Simulation summary

Within Boltzmann equation in the hybrid HSE06, germanium oxide (C2/m, no. 12) (temperature: 300) is found to have a mean lattice thermal conductivity at 300 K by the Boltzmann equation in HSE06 of 29.90 W/(m K), a lattice thermal conductivity in HSE06 at 300 K in the worst direction of 18.51 W/(m K), a ratio of the lattice thermal conductivity in HSE06 at 300 K in the best direction to that in the worst of 2.5, a mean width of the phonons, as a share of their frequency, in HSE06 at 300 K of 0.9 % and a share of the lattice thermal conductivity that is tunnelling between modes at 300 K by the Boltzmann equation in HSE06 of 1.74 %. Measurements on GeO2 (P42/mnm) find a thermal conductivity of 52.9 W/(m K) (film, 1100 nm, along c, 300 K, time-domain thermoreflectance). Within Boltzmann equation in the hybrid HSE06, lithium copper vanadium sulfide (Li2CuVS4) (P-42m, no. 111) (temperature: 300) is found to have a mean lattice thermal conductivity at 300 K by the Boltzmann equation in HSE06 of 5.46 W/(m K), a lattice thermal conductivity in HSE06 at 300 K in the worst direction of 3.14 W/(m K), a ratio of the lattice thermal conductivity in HSE06 at 300 K in the best direction to that in the worst of 3.2, a mean width of the phonons, as a share of their frequency, in HSE06 at 300 K of 2.9 % and a share of the lattice thermal conductivity that is tunnelling between modes at 300 K by the Boltzmann equation in HSE06 of 1.76 %. CsSrAsO3 (P213, no. 198) (temperature: 300) was studied in Boltzmann equation in the hybrid HSE06, where its mean lattice thermal conductivity at 300 K by the Boltzmann equation in HSE06 equals 0.62 W/(m K), its lattice thermal conductivity in its worst direction at 300 K by the Boltzmann equation in HSE06 equals 0.62 W/(m K), its ratio of the best direction's lattice thermal conductivity to the worst's at 300 K by the Boltzmann equation in HSE06 equals 1.00, its mean width of the phonons, as a share of their frequency, at 300 K by the Boltzmann equation in HSE06 equals 4.75 % and its share of the lattice thermal conductivity that is tunnelling between modes at 300 K by the Boltzmann equation in HSE06 equals 28.29 %. scandium gallium oxide (ScGaO3) (I-4m2, no. 119) (temperature: 300) was studied in Boltzmann equation in the hybrid HSE06, where its mean lattice thermal conductivity at 300 K by the Boltzmann equation in HSE06 equals 25.05 W/(m K), its lattice thermal conductivity in HSE06 at 300 K in the worst direction equals 15.2 W/(m K), its ratio of the best direction's lattice thermal conductivity to the worst's at 300 K by the Boltzmann equation in HSE06 equals 1.97, its mean width of the phonons, as a share of their frequency, at 300 K by the Boltzmann equation in HSE06 equals 1.89 % and its share of the lattice thermal conductivity that is tunnelling between modes at 300 K by the Boltzmann equation in HSE06 equals 1.04 %. WBO3 (R-3c, no. 167) (temperature: 300) was studied in Boltzmann equation in the hybrid HSE06 (remark: without scattering by spins), where its mean lattice thermal conductivity at 300 K by the Boltzmann equation in HSE06 equals 28.59 W/(m K), its lattice thermal conductivity in its worst direction at 300 K by the Boltzmann equation in HSE06 equals 28.31 W/(m K) and its ratio of the best direction's lattice thermal conductivity to the worst's at 300 K by the Boltzmann equation in HSE06 equals 1.02. CuHg2GaSe4 (I-42m) (temperature: 300) was studied in Boltzmann equation in the hybrid HSE06, where its mean lattice thermal conductivity at 300 K by the Boltzmann equation in HSE06 equals 1.37 W/(m K), its lattice thermal conductivity in its worst direction at 300 K by the Boltzmann equation in HSE06 equals 1.03 W/(m K), its ratio of the best direction's lattice thermal conductivity to the worst's at 300 K by the Boltzmann equation in HSE06 equals 1.49, its mean width of the phonons, as a share of their frequency, at 300 K by the Boltzmann equation in HSE06 equals 5.20 % and its share of the lattice thermal conductivity that is tunnelling between modes at 300 K by the Boltzmann equation in HSE06 equals 8.00 %. Within Boltzmann equation in the hybrid HSE06, HfSnO4 (P2/c) (temperature: 300, grain: 20) is found to have a mean lattice thermal conductivity at 300 K by the Boltzmann equation in HSE06 of 16.40 W/(m K), a lattice thermal conductivity in its worst direction at 300 K by the Boltzmann equation in HSE06 of 13.37 W/(m K), a ratio of the best direction's lattice thermal conductivity to the worst's at 300 K by the Boltzmann equation in HSE06 of 1.40, a mean width of the phonons, as a share of their frequency, at 300 K by the Boltzmann equation in HSE06 of 1.09 %, a share of the lattice thermal conductivity that is tunnelling between modes at 300 K by the Boltzmann equation in HSE06 of 1.92 % and a mean lattice thermal conductivity in HSE06 at 300 K in grains of 20 nm of 5.3 W/(m K). Within Boltzmann equation in the hybrid HSE06, TiGe7O16 (Cmmm, no. 65) (temperature: 300) is found to have a mean lattice thermal conductivity at 300 K by the Boltzmann equation in HSE06 of 28.68 W/(m K), a lattice thermal conductivity in HSE06 at 300 K in the worst direction of 20.3 W/(m K), a ratio of the best direction's lattice thermal conductivity to the worst's at 300 K by the Boltzmann equation in HSE06 of 2.15 and a mean width of the phonons, as a share of their frequency, at 300 K by the Boltzmann equation in HSE06 of 1.18 %. Within Boltzmann equation in the hybrid HSE06, Al2CS (I-42d, no. 122) (temperature: 300) is found to have a mean lattice thermal conductivity at 300 K by the Boltzmann equation in HSE06 of 62.62 W/(m K), a lattice thermal conductivity in its worst direction at 300 K by the Boltzmann equation in HSE06 of 60.30 W/(m K), a ratio of the best direction's lattice thermal conductivity to the worst's at 300 K by the Boltzmann equation in HSE06 of 1.12 and a mean width of the phonons, as a share of their frequency, at 300 K by the Boltzmann equation in HSE06 of 0.30 %. Ba2FeWO6 (I4/mmm) (temperature: 300) was studied in Boltzmann equation in the hybrid HSE06 (remark: without scattering by spins, k-mesh untested), where its mean lattice thermal conductivity at 300 K by the Boltzmann equation in HSE06 equals 4.26 W/(m K), its lattice thermal conductivity in its worst direction at 300 K by the Boltzmann equation in HSE06 equals 3.99 W/(m K) and its ratio of the best direction's lattice thermal conductivity to the worst's at 300 K by the Boltzmann equation in HSE06 equals 1.21. Within Boltzmann equation in the hybrid HSE06, magnesium beryllium sulfide (Mg2BeS3) (Imm2, no. 44) (temperature: 300) is found to have a mean lattice thermal conductivity at 300 K by the Boltzmann equation in HSE06 of 21.22 W/(m K), a lattice thermal conductivity in HSE06 at 300 K in the worst direction of 20.2 W/(m K), a ratio of the best direction's lattice thermal conductivity to the worst's at 300 K by the Boltzmann equation in HSE06 of 1.12, a mean width of the phonons, as a share of their frequency, at 300 K by the Boltzmann equation in HSE06 of 0.82 % and a share of the lattice thermal conductivity that is tunnelling between modes at 300 K by the Boltzmann equation in HSE06 of 0.88 %. nickel(II) orthosilicate spinel (temperature: 300) was studied in Boltzmann equation in the hybrid HSE06 (remark: without scattering by spins), where its mean lattice thermal conductivity at 300 K by the Boltzmann equation in HSE06 equals 25.83 W/(m K), its lattice thermal conductivity in its worst direction at 300 K by the Boltzmann equation in HSE06 equals 25.83 W/(m K) and its ratio of the best direction's lattice thermal conductivity to the worst's at 300 K by the Boltzmann equation in HSE06 equals 1.00. Within Boltzmann equation in the hybrid HSE06, BiGaSb2O8 (C2/c, no. 15) (temperature: 300) is found to have a mean lattice thermal conductivity at 300 K by the Boltzmann equation in HSE06 of 6.10 W/(m K), a lattice thermal conductivity in HSE06 at 300 K in the worst direction of 4.50 W/(m K), a ratio of the lattice thermal conductivity in HSE06 at 300 K in the best direction to that in the worst of 1.8, a mean width of the phonons, as a share of their frequency, in HSE06 at 300 K of 1.3 % and a share of the lattice thermal conductivity that is tunnelling between modes at 300 K by the Boltzmann equation in HSE06 of 6.65 %. Within Boltzmann equation in the hybrid HSE06, C-type scandium(III) oxide (temperature: 300) is found to have a mean lattice thermal conductivity at 300 K by the Boltzmann equation in HSE06 of 14.22 W/(m K), a lattice thermal conductivity in its worst direction at 300 K by the Boltzmann equation in HSE06 of 14.22 W/(m K), a ratio of the best direction's lattice thermal conductivity to the worst's at 300 K by the Boltzmann equation in HSE06 of 1.00, a mean width of the phonons, as a share of their frequency, at 300 K by the Boltzmann equation in HSE06 of 1.20 % and a share of the lattice thermal conductivity that is tunnelling between modes at 300 K by the Boltzmann equation in HSE06 of 8.67 %. When it is measured, the thermal conductivity is 17 W/(m K) (polycrystal, 300 K). Within Boltzmann equation in the hybrid HSE06, NiGeO3 (P21/c, no. 14) (temperature: 300) (remark: without scattering by spins) is found to have a mean lattice thermal conductivity at 300 K by the Boltzmann equation in HSE06 of 6.93 W/(m K), a lattice thermal conductivity in its worst direction at 300 K by the Boltzmann equation in HSE06 of 5.84 W/(m K) and a ratio of the best direction's lattice thermal conductivity to the worst's at 300 K by the Boltzmann equation in HSE06 of 1.49. zinc cobalt rhodium oxide (ZnCoRhO4) (Imma, no. 74) (temperature: 300) was studied in Boltzmann equation in the hybrid HSE06, where its mean lattice thermal conductivity at 300 K by the Boltzmann equation in HSE06 equals 53.31 W/(m K), its lattice thermal conductivity in HSE06 at 300 K in the worst direction equals 52.2 W/(m K), its ratio of the best direction's lattice thermal conductivity to the worst's at 300 K by the Boltzmann equation in HSE06 equals 1.07, its mean width of the phonons, as a share of their frequency, at 300 K by the Boltzmann equation in HSE06 equals 0.38 % and its share of the lattice thermal conductivity that is tunnelling between modes at 300 K by the Boltzmann equation in HSE06 equals 0.44 %. Within Boltzmann equation in the hybrid HSE06, post-perovskite CaPtO3 (temperature: 300) is found to have a mean lattice thermal conductivity at 300 K by the Boltzmann equation in HSE06 of 26.69 W/(m K), a lattice thermal conductivity in HSE06 at 300 K in the worst direction of 11.57 W/(m K), a ratio of the lattice thermal conductivity in HSE06 at 300 K in the best direction to that in the worst of 4, a mean width of the phonons, as a share of their frequency, in HSE06 at 300 K of 0.8 % and a share of the lattice thermal conductivity that is tunnelling between modes at 300 K by the Boltzmann equation in HSE06 of 0.72 %. aluminum tungsten oxide (AlWO4) (C2/m, no. 12) (temperature: 300) was studied in Boltzmann equation in the hybrid HSE06, where its mean lattice thermal conductivity at 300 K by the Boltzmann equation in HSE06 equals 32.36 W/(m K), its lattice thermal conductivity in its worst direction at 300 K by the Boltzmann equation in HSE06 equals 18.37 W/(m K), its ratio of the best direction's lattice thermal conductivity to the worst's at 300 K by the Boltzmann equation in HSE06 equals 2.45, its mean width of the phonons, as a share of their frequency, at 300 K by the Boltzmann equation in HSE06 equals 0.89 % and its share of the lattice thermal conductivity that is tunnelling between modes at 300 K by the Boltzmann equation in HSE06 equals 1.52 %. lithium tantalum telluride (Li3TaTe4) (P-43m, no. 215) (temperature: 300) was studied in Boltzmann equation in the hybrid HSE06, where its mean lattice thermal conductivity at 300 K by the Boltzmann equation in HSE06 equals 1.15 W/(m K), its lattice thermal conductivity in its worst direction at 300 K by the Boltzmann equation in HSE06 equals 1.15 W/(m K), its ratio of the best direction's lattice thermal conductivity to the worst's at 300 K by the Boltzmann equation in HSE06 equals 1.00, its mean width of the phonons, as a share of their frequency, in HSE06 at 300 K equals 4.4 % and its share of the lattice thermal conductivity that is tunnelling between modes at 300 K by the Boltzmann equation in HSE06 equals 6.62 %. Within Boltzmann equation in the hybrid HSE06, zinc platinum oxide (Zn2PtO4) (P4122, no. 91) (temperature: 300) is found to have a mean lattice thermal conductivity at 300 K by the Boltzmann equation in HSE06 of 19.72 W/(m K), a lattice thermal conductivity in its worst direction at 300 K by the Boltzmann equation in HSE06 of 18.91 W/(m K), a ratio of the best direction's lattice thermal conductivity to the worst's at 300 K by the Boltzmann equation in HSE06 of 1.13, a mean width of the phonons, as a share of their frequency, at 300 K by the Boltzmann equation in HSE06 of 1.47 % and a share of the lattice thermal conductivity that is tunnelling between modes at 300 K by the Boltzmann equation in HSE06 of 1.84 %. Within Boltzmann equation in the hybrid HSE06, rock-salt CaSe (Fm-3m) (temperature: 300) is found to have a mean lattice thermal conductivity at 300 K by the Boltzmann equation in HSE06 of 15.00 W/(m K), a lattice thermal conductivity in its worst direction at 300 K by the Boltzmann equation in HSE06 of 15.00 W/(m K), a ratio of the best direction's lattice thermal conductivity to the worst's at 300 K by the Boltzmann equation in HSE06 of 1.00, a mean width of the phonons, as a share of their frequency, at 300 K by the Boltzmann equation in HSE06 of 0.92 % and a share of the lattice thermal conductivity that is tunnelling between modes at 300 K by the Boltzmann equation in HSE06 of 0.42 %. Within Boltzmann equation in the hybrid HSE06, MnPdPt2O6 (Cmmm) (temperature: 300) (remark: without scattering by spins) is found to have a mean lattice thermal conductivity at 300 K by the Boltzmann equation in HSE06 of 30.77 W/(m K), a lattice thermal conductivity in its worst direction at 300 K by the Boltzmann equation in HSE06 of 19.66 W/(m K) and a ratio of the best direction's lattice thermal conductivity to the worst's at 300 K by the Boltzmann equation in HSE06 of 2.21. ZnGa2GeN4 (Pmn21, no. 31) (temperature: 300) was studied in Boltzmann equation in the hybrid HSE06, where its mean lattice thermal conductivity at 300 K by the Boltzmann equation in HSE06 equals 92.12 W/(m K), its lattice thermal conductivity in HSE06 at 300 K in the worst direction equals 90.0 W/(m K), its ratio of the best direction's lattice thermal conductivity to the worst's at 300 K by the Boltzmann equation in HSE06 equals 1.05, its mean width of the phonons, as a share of their frequency, at 300 K by the Boltzmann equation in HSE06 equals 0.45 % and its share of the lattice thermal conductivity that is tunnelling between modes at 300 K by the Boltzmann equation in HSE06 equals 0.25 %. LiSi3As3 (C2/m, no. 12) (temperature: 300) was studied in Boltzmann equation in the hybrid HSE06, where its mean lattice thermal conductivity at 300 K by the Boltzmann equation in HSE06 equals 9.11 W/(m K), its lattice thermal conductivity in its worst direction at 300 K by the Boltzmann equation in HSE06 equals 2.42 W/(m K), its ratio of the best direction's lattice thermal conductivity to the worst's at 300 K by the Boltzmann equation in HSE06 equals 7.74, its mean width of the phonons, as a share of their frequency, at 300 K by the Boltzmann equation in HSE06 equals 1.86 % and its share of the lattice thermal conductivity that is tunnelling between modes at 300 K by the Boltzmann equation in HSE06 equals 1.12 %. Si3P2 (C2/m, no. 12) (temperature: 300) was studied in Boltzmann equation in the hybrid HSE06, where its mean lattice thermal conductivity at 300 K by the Boltzmann equation in HSE06 equals 48.50 W/(m K), its lattice thermal conductivity in HSE06 at 300 K in the worst direction equals 29.96 W/(m K), its ratio of the lattice thermal conductivity in HSE06 at 300 K in the best direction to that in the worst equals 2.7, its mean width of the phonons, as a share of their frequency, in HSE06 at 300 K equals 0.3 % and its share of the lattice thermal conductivity that is tunnelling between modes at 300 K by the Boltzmann equation in HSE06 equals 0.17 %. SrMo2O7 (P21/c) (temperature: 300) was studied in Boltzmann equation in the hybrid HSE06, where its mean lattice thermal conductivity at 300 K by the Boltzmann equation in HSE06 equals 0.66 W/(m K), its lattice thermal conductivity in its worst direction at 300 K by the Boltzmann equation in HSE06 equals 0.58 W/(m K), its ratio of the best direction's lattice thermal conductivity to the worst's at 300 K by the Boltzmann equation in HSE06 equals 1.34, its mean width of the phonons, as a share of their frequency, at 300 K by the Boltzmann equation in HSE06 equals 7.75 % and its share of the lattice thermal conductivity that is tunnelling between modes at 300 K by the Boltzmann equation in HSE06 equals 58.22 %. potassium magnesium arsenide (KMgAs) (P4/nmm, no. 129) (temperature: 300) was studied in Boltzmann equation in the hybrid HSE06, where its mean lattice thermal conductivity at 300 K by the Boltzmann equation in HSE06 equals 4.24 W/(m K), its lattice thermal conductivity in its worst direction at 300 K by the Boltzmann equation in HSE06 equals 1.80 W/(m K), its ratio of the best direction's lattice thermal conductivity to the worst's at 300 K by the Boltzmann equation in HSE06 equals 3.04, its mean width of the phonons, as a share of their frequency, at 300 K by the Boltzmann equation in HSE06 equals 1.44 % and its share of the lattice thermal conductivity that is tunnelling between modes at 300 K by the Boltzmann equation in HSE06 equals 1.95 %. LaAc3Al4O12 (Im-3m) (temperature: 300, grain: 20) was studied in Boltzmann equation in the hybrid HSE06, where its mean lattice thermal conductivity at 300 K by the Boltzmann equation in HSE06 equals 11.00 W/(m K), its lattice thermal conductivity in its worst direction at 300 K by the Boltzmann equation in HSE06 equals 11.00 W/(m K), its ratio of the best direction's lattice thermal conductivity to the worst's at 300 K by the Boltzmann equation in HSE06 equals 1.00, its mean width of the phonons, as a share of their frequency, at 300 K by the Boltzmann equation in HSE06 equals 1.80 % and its mean lattice thermal conductivity in HSE06 at 300 K in grains of 20 nm equals 6.5 W/(m K). Within Boltzmann equation in the hybrid HSE06, LaGaTeO6 (P312, no. 149) (temperature: 300) is found to have a mean lattice thermal conductivity at 300 K by the Boltzmann equation in HSE06 of 7.32 W/(m K), a lattice thermal conductivity in its worst direction at 300 K by the Boltzmann equation in HSE06 of 6.57 W/(m K), a ratio of the best direction's lattice thermal conductivity to the worst's at 300 K by the Boltzmann equation in HSE06 of 1.17, a mean width of the phonons, as a share of their frequency, at 300 K by the Boltzmann equation in HSE06 of 1.45 % and a share of the lattice thermal conductivity that is tunnelling between modes at 300 K by the Boltzmann equation in HSE06 of 2.74 %. KYHf3CN4 (R3m, no. 160) (temperature: 300) was studied in Boltzmann equation in the hybrid HSE06, where its mean lattice thermal conductivity at 300 K by the Boltzmann equation in HSE06 equals 15.40 W/(m K), its lattice thermal conductivity in HSE06 at 300 K in the worst direction equals 3.48 W/(m K), its ratio of the lattice thermal conductivity in HSE06 at 300 K in the best direction to that in the worst equals 6.1, its mean width of the phonons, as a share of their frequency, in HSE06 at 300 K equals 1.0 % and its share of the lattice thermal conductivity that is tunnelling between modes at 300 K by the Boltzmann equation in HSE06 equals 1.19 %. copper oxide (Cu3O4) (P4/m, no. 83) (temperature: 300) was studied in Boltzmann equation in the hybrid HSE06 (remark: without scattering by spins, k-mesh untested), where its mean lattice thermal conductivity at 300 K by the Boltzmann equation in HSE06 equals 56.15 W/(m K), its lattice thermal conductivity in HSE06 at 300 K in the worst direction equals 15.62 W/(m K) and its ratio of the lattice thermal conductivity in HSE06 at 300 K in the best direction to that in the worst equals 8.8. Within Boltzmann equation in the hybrid HSE06, tin germanide (Sn2Ge) (P42/ncm, no. 138) (temperature: 300) is found to have a mean lattice thermal conductivity at 300 K by the Boltzmann equation in HSE06 of 16.85 W/(m K), a lattice thermal conductivity in its worst direction at 300 K by the Boltzmann equation in HSE06 of 15.18 W/(m K), a ratio of the best direction's lattice thermal conductivity to the worst's at 300 K by the Boltzmann equation in HSE06 of 1.17 and a mean width of the phonons, as a share of their frequency, in HSE06 at 300 K of 0.7 %.